{"compound": "rubidium tin trichloride (RbSnCl3)", "space_group": "P21/m", "system": "(100) face, 22.0 Å film", "method": "DFT-PBEsol", "E_vac − E_VBM [eV]": 5.79}
{"compound": "HfIrRh2", "space_group": "P4/mmm", "system": "neutral Rh-on-Hf antisite defect, 32-atom cell", "method": "SG4", "density of electronic states g(E) within roughly 0.4 eV on either side of the Fermi level [states/eV per atom]": 0.859}
{"compound": "Mg8In3(100) surface", "space_group": "C2/m", "system": "9.6 Å film", "method": "DFT (r2SCAN)", "mean nearest-neighbour distance [angstrom]": 3.049, "geometric slab thickness excluding atomic radii [angstrom]": 8.570, "smallest interatomic separation [angstrom]": 2.999}
{"compound": "LaY3In2", "space_group": "Pmc21", "system": "(110) surface, 9.3 Å film", "method": "DFT-PBEsol", "γ_surf [J m⁻²]": 1.13}
{"compound": "RhCo3", "space_group": "P63/mmc", "method": "DFT (r2SCAN)", "transverse elastic wave velocity in the polycrystal [km/s]": 2.964, "Debye temperature from elastic constants [K]": 436.7}
{"compound": "Ni9Zn2Sb", "space_group": "P4/mmm", "system": "Sb-site P, 1 in 4", "method": "optPBE-vdW", "remark": "doubtful: it includes the strain energy of another functional's geometry", "substitutional energy [eV]": -0.37}
{"compound": "FeCo3Pd3(100) surface", "space_group": "Imm2", "system": "4.0 Å film", "method": "PET-OMat-S (machine-learned potential)", "γ_surf [J m⁻²]": 1.89}
{"compound": "MnRu2Sb", "space_group": "Fm-3m", "system": "Mn-site Fe, 1 in 8", "method": "HSE12s", "density of electronic states g(E) within roughly 0.4 eV on either side of the Fermi level [states/eV per atom]": 0.273, "spin polarization ratio near the Fermi energy [%]": 43.54, "M_tot per cell [Bohr magnetons]": 34.77, "largest local spin magnetic moment μ_spin [Bohr magnetons]": 4.328}
{"compound": "PdNb2S6", "space_group": "C2/m", "system": "Cl substituting for S (site 1 of 3), 1 in 18", "method": "HSEsol", "density of electronic states g(E) within roughly 0.4 eV on either side of the Fermi level [states/eV per atom]": 0.120}
{"compound": "TaFe(110) surface", "space_group": "Pm-3m", "system": "6.4 Å film", "method": "DFT (r2SCAN)", "density of electronic states g(E) within roughly 0.2 eV on either side of the Fermi level [states/eV per atom]": 0.867, "spin polarization ratio near the Fermi energy [%]": -11.64, "largest local spin magnetic moment μ_spin [Bohr magnetons]": 1.525}
{"compound": "WMoSe4", "space_group": "R3m", "expt.": "Mo0.5W0.5Se2 (monolayer, P63/mmc): optical gap 1.57 eV (monolayer, 300 K, photoluminescence)", "method": "hybrid DFT (HSE06)", "theoretical width of the largest electronic gap close to EF [eV]": 1.412, "theoretical energy gap between occupied and unoccupied states [eV]": 1.412}
{"compound": "LaRuIn", "space_group": "P-62m", "method": "HISS", "density of electronic states g(E) within roughly 0.2 eV on either side of the Fermi level [states/eV per atom]": 0.568}